First-principles data

Crystal  Symmetry  System  Method  Result  measured
Hf15Ti16MnAl16  P-3m1  -  r²SCAN  bulk modulus 112 GPa  -
La2Pt2O7  Fd-3m  -  a fit to the RPA's screening (on r2SCAN's bands)  inverse range of the screening 1.40 Å⁻¹  -
Na3Pd20P6  No. 225  (331) face  r²SCAN  surface energy 1.31 J/m²  -
lithium chromium titanium oxide  No. 74  -  r2SCAN+U  largest atomic moment 2.40 μB; magnetisation 0.00 T; lead of parallel spins over the best other order -22 meV per magnetic atom  -
zinc-blende BP  F-43m  -  r²SCAN  shear modulus 174 GPa; Young's modulus 388 GPa  shear modulus = 157 GPa (polycrystal, derived from nanoindentation modulus and X-ray bulk modulus), Young's modulus = 324 GPa
Pb2Bi2Po5  No. 164  -  r2SCAN+rVV10  volume 36.7 Å³ per atom  -
Nb3Se3S  P63/m  -  r²SCAN  bulk modulus 86 GPa  -
LuBiO4  No. 125  (111) face  r²SCAN  surface energy 0.94 J/m²  -
Sc2C  P-3m1  -  r²SCAN  formation energy -0.55 eV per atom  -
Ba15CuSn8Te24  No. 1  -  HSEsol  density 5.37 g/cm³; energy above competing phases 86 meV/atom  -
KFeTi3O8  No. 8  -  r2SCAN+U  formation energy -2.87 eV per atom  -
RaSc2O2  No. 139  (103) face  r2SCAN+rVV10  surface energy 0.75 J/m²  -
Mo8BrF47  I4mm  (101) surface  r2SCAN+rVV10  surface energy 0.01 J/m²  -
Zr3Pt3Sb4  No. 220  -  r2SCAN+rVV10  volume 20.9 Å³ per atom  -
magnesium orthotellurate  No. 148  -  r²SCAN  depth of the self-trapped hole's level 2.18 eV; hole self-trapping energy 0.80 eV; depth of the level of a hole self-trapped on O 2.18 eV  -
RuZn3  No. 139  (114) face, slab: large  RPBE  adsorption energy of H2O by RPBE -0.10 eV; adsorption energy of NH3 by RPBE -0.51 eV; adsorption energy of H2O less that of NH3 by RPBE 0.417 eV  -
Ga2BiSb  I-42d  -  r2SCAN+rVV10  elongation of the equilibrium shape 1.01; flatness of the equilibrium shape 1; mean surface energy of the equilibrium shape 0.62 J/m²; formation energy of a 5 nm particle 0.047 eV per atom; sphericity of the equilibrium shape 0.96; share of the equilibrium shape on {001} 0.0 %  -
2H-niobium(IV) selenide  -  -  r2SCAN+rVV10  bulk modulus 45 GPa  bulk modulus = 41 GPa
Ta4CN3  Pm-3m  -  r²SCAN  volume 10.7 Å³ per atom  -
Ti2Pd9Bi  P4/mmm  -  r²SCAN  density 11.20 g/cm³; energy above competing phases 13 meV/atom; cohesive energy 4.55 eV/atom; states at Fermi level 0.42 per eV per atom  -
KCaNb2O6  No. 65  -  r2SCAN+rVV10  bulk modulus 176 GPa  -
K5AuAs2  No. 194  -  r2SCAN+rVV10  volume 33.5 Å³ per atom  volume = 34.15 Å³/atom (diffraction)
Cu2MgSiTe3S  No. 8  -  r2SCAN+rVV10  formation energy -0.42 eV per atom  -
BWO  No. 41  -  r2SCAN+rVV10  magnetic moment 0.00 μB per atom  -